Simulation summary

V2MnCoAs2 [R3m], -4.5% biaxial strain in the (11-20) plane, other dimensions held / PET-OMat-S (machine-learned potential) / energy relative to the unstrained cell 78.31 meV/atom / mean in-plane stress, positive in tension -22.34 GPa
tetragonal BaTiO3 [P4mm], +0.5% uniaxial strain along [001] / GGA-PBE / volume 13.4 Å³ per atom; vs lab value: unstrained BaTiO3 (P4mm): volume 12.86 Å³/atom (diffraction)
O8 Sn3 Zr1 [P2], cell parameters taken from Sn3GeO8 / GGA-PBE / electron effective mass 0.31 electron masses
Al1 N5 Sc2 Y2 [R3m], pressure: 15 GPa / GGA-PBEsol / lattice constant a 3.159 Å / lattice constant c 38.45 Å / density 5.468 g/cm³ / mean distance to the nearest neighbour 2.201 Å / shortest distance from Sc to its first shell of neighbours 2.202 Å / longest distance from Sc to its first shell of neighbours 2.216 Å
rocksalt hafnium nitride [Fm-3m] / GGA-PBEsol / density of states within about 0.2 eV of the Fermi level 0.300 states/eV per atom / mean Fermi velocity 11.00 10⁵ m/s / shear modulus (Hill average) 170.6 GPa / Young's modulus (Hill average) 428.7 GPa / elastic constant C11 657.0 GPa / elastic constant C12 112.1 GPa; vs lab value: shear modulus 202 GPa (cubic), Young's modulus 498 GPa (rock salt, orientation average from single-crystal elastic constants), C11 679 GPa (295 K, neutron scattering), C12 119 GPa (295 K, neutron scattering)
As1 Ga1 P1 Tl1 [Pmm2], -1% uniaxial strain parallel to [001] / GGA-PBEsol (remark: without LO-TO splitting) / highest zone-center phonon 312 cm⁻¹
Ca3 O1 Sn1 [Pm-3m], cell parameters taken from Sr3SnO / MACE-MPA-0 (machine-learned potential) / longitudinal speed of sound in a polycrystal 4.371 km/s / transverse speed of sound in a polycrystal 2.906 km/s / elastic Debye temperature 313.5 K
Al6PAs5 [Pm], -1.5% biaxial strain in the (001) plane / GGA-PBE / electron effective mass 0.31 electron masses
MnSn [P4/mmm] / GGA-PBE / volume 18.7 Å³ per atom
elpasolite dipotassium sodium hexafluoroaluminate, (111) biaxial strain, ε = -1% / r²SCAN / volume 13.0 Å³ per atom; vs lab value: unstrained K2NaAlF6 (Fm-3m): volume 13.36 Å³/atom (diffraction)
cubic perovskite CaSnO3 [Pm-3m] / GGA-PBEsol / volume 13.0 Å³ per atom; vs lab value: volume 10.97 Å³/atom (diffraction)
TiRuAs [P-62m], at 2 GPa / SevenNet-l3i5 (machine-learned potential) / volume 15.1 Å³ per atom
Al5 In2 [R-3m], +2.4% uniaxial strain parallel to [11-20] / GGA-PBE / lattice constant c 51.06 Å / density 4.329 g/cm³ / mean distance to the nearest neighbour 2.883 Å / shortest distance from In to its first shell of neighbours 3.050 Å / longest distance from In to its first shell of neighbours 3.341 Å / mean transverse strain -0.742 %
Hf1 Se4 Ti1 [P-4m2], pressure: 6 GPa / GGA-PBEsol / volume 20.5 Å³ per atom
Al2 Ga1 N4 Sc1 [P3m1], (0001) biaxial strain, ε = +1.5% / GW (G0W0@PBEsol) / calculated band gap 4.28 eV
Nb1 Ni1 Si1 [F-43m] / r²SCAN / elastic constant C44 83.34 GPa / Poisson's ratio (Hill average) 0.317 / longitudinal speed of sound in a polycrystal 6.653 km/s / transverse speed of sound in a polycrystal 3.442 km/s / elastic Debye temperature 465.6 K